La2GeI2 (R-3m): theory against experiment

Lattice constant c: calculated: r2SCAN+D3(BJ) 32.54 Å; HSE06+D3 32.93 Å; rev-vdW-DF2 32.37 Å | expt.: 32.591 Å (diffraction)
Lattice constant a: calculated: HSE06+D3 4.477 Å; rev-vdW-DF2 4.455 Å; r2SCAN+D3(BJ) 4.471 Å | expt.: 4.465 Å (diffraction)
Volume: calculated: vdW-DF3-opt2 36.71 Å³/atom; r2SCAN+D4 38.13 Å³/atom; PBE 41.16 Å³/atom; PBEsol+D3(BJ) 34.23 Å³/atom; rev-vdW-DF2 37.07 Å³/atom; PET-OMat-S+D3(BJ) (machine-learned potential) 36.36 Å³/atom; HSE06+D3 35.46 Å³/atom; LDA 35.49 Å³/atom; MACE-MPA-0+D3(BJ) (machine-learned potential) 36.1 Å³/atom; optB86b-vdW 36.95 Å³/atom; r2SCAN+D3(BJ)-ATM 37.91 Å³/atom; r2SCAN+rVV10 37.48 Å³/atom; r2SCAN 39.13 Å³/atom; rVV10 37.89 Å³/atom | expt.: 37.51 Å³/atom (diffraction)